Computed values

Crystal	Space group	Case	Theory	Remark	Result	measured
orthorhombic WVO4 (100) surface	Pmn21, no. 31	7.0 Å film	DFT (PBEsol)	doubtful	surface energy 1.59 J/m²	-
trigonal BeZn2Te3 (11-20) surface	P3m1, no. 156	4.2 Å film	TASK	-	theoretical smallest direct gap 3.550 eV	-
monoclinic magnesium sesquicarbide (Mg2C3)	C2/m, no. 12	Si-on-C substitution (Si_C) (5-fold site), 1 in 36	r2SCAN meta-GGA	-	lattice constant a 4.847 Å; lattice constant b 4.730 Å; lattice constant c 5.030 Å; mean distance from the doped site to its nearest neighbour 1.742 Å; change in volume per atom 3.090 %	-
monoclinic Ba2Pt3	C2/c, no. 15	neutral Pt-site vacancy (V_Pt) (site 2 of 2), 30-atom cell, Ba-rich	r2SCAN meta-GGA	-	defect formation energy 0.40 eV	-
Pd4Au4Bi	-	thin (100)-oriented layer, about 9 Å thick (on the ordered crystal's own axes), with Cu for the outermost Au	HSE06 hybrid DFT	-	theoretical band gap 0.00 eV	-
RbAgHgTe2	C2/m	-	mBEEF	doubtful	mean electron mass 0.22 electron masses	-
rhombohedral CoPdNi3 (11-20) surface	R3m, no. 160	6.3 Å film	DFT (PBEsol)	-	density of states within about 0.2 eV of the Fermi level 1.445 states/eV per atom; spin polarisation near the Fermi level -72.66 %; largest spin moment on one atom 1.940 μB	-
tetragonal LiCuAl2Se4	I-42m, no. 121	neutral Li-site vacancy (V_Li), 32-atom cell	r2SCAN meta-GGA	doubtful	net spin moment of the cell 0.332 μB; largest spin moment on one atom 0.099 μB	-
hexagonal ScCuIn (11-20) surface	P63/mmc, no. 194	6.7 Å film	r2SCAN meta-GGA	-	mean distance to the nearest neighbour 2.711 Å; distance between the film's outermost nuclei 4.901 Å; shortest distance between two atoms 2.543 Å	-
monoclinic SrYZn2Ga2	C2/m, no. 12	Ta-on-Sr substitution (Ta_Sr), 1 in 4	WC	doubtful: it includes the strain energy of another functional's geometry	substitution energy 3.08 eV	-
orthorhombic BaLaNO	Pca21, no. 29	-	optB88-vdW	-	hole mass (harmonic mean over directions) 1.646 m_e	-
tetragonal Fe4CoPt2Ni (110) surface	P4mm, no. 99	7.5 Å film	r2SCAN meta-GGA	-	mean distance to the nearest neighbour 2.483 Å; distance between the film's outermost nuclei 6.228 Å; shortest distance between two atoms 2.320 Å	-
TlCrO2Cl2	Pmm2	-	r²SCAN+rVV10	-	mean electron mass 0.51 electron masses	-
rhombohedral TlCu2InCl6	R-3, no. 148	Al-on-In substitution (Al_In), 1 in 4	DD-RSH-CAM	-	theoretical widest gap near the Fermi level 4.921 eV; theoretical gap between filled and empty levels 4.921 eV	-
Hf4CuZn3	P4/mmm	neutral Hf vacancy (14-fold site), 32-atom cell, from the pure elements	SevenNet-0 (machine-learned potential)	-	defect formation energy 1.84 eV	-
tetragonal strontium orthostannate (Sr2SnO4)	P42/ncm, no. 138	Zr-on-Sn substitution (Zr_Sn), 1 in 4	DSH	-	theoretical widest gap near the Fermi level 6.388 eV; theoretical gap between filled and empty levels 6.388 eV	undoped Sr2SnO4 (Cmce): optical gap = 4.6 eV (roughly, at an unstated temperature, by optical absorption)
tetragonal AgCu7 (110) surface	P4/mmm, no. 123	5.5 Å film	DFT (PBEsol)	-	work function 4.66 eV	-
CsAlSe2	Ama2	(110) surface, 13.8 Å film	N12-SX	-	ionization potential 5.43 eV	-
hexagonal MoPt5	P-62m, no. 189	neutral Pt-site vacancy (V_Pt) (next to 3 Mo and 9 Pt), 36-atom cell, Pt-rich	HSE06 hybrid DFT	doubtful: it includes the strain energy of another functional's geometry	defect formation energy 1.62 eV	-
monoclinic TaTe3	P21/m, no. 11	2D sheet, 2 layers	DFT-LDA	-	cleavage energy 0.40 J/m²	-
stannic oxide (SnO2)	-	Sb-on-Sn substitution (Sb_Sn) in a sheet, 1 in 12	r²SCAN+D3(BJ)	-	theoretical widest gap near the Fermi level 2.994 eV; theoretical gap between filled and empty levels 0.000 eV	-
Mg2CdHgSeTe3	Pm	-	HSE06 hybrid DFT	-	mean electron mass 0.14 electron masses	-
Lu2BiO2	-	thin (101)-oriented layer, about 7 Å thick (on the ordered crystal's own axes)	r2SCAN meta-GGA	doubtful	work function 2.84 eV	-
Mn3Sn2	-	thin (10-11)-oriented layer, about 9 Å thick, with Pb for the outermost Sn	DFT (PBEsol)	doubtful	density of states within about 0.2 eV of the Fermi level 0.913 states/eV per atom; spin polarisation near the Fermi level 24.39 %; largest spin moment on one atom 1.935 μB	-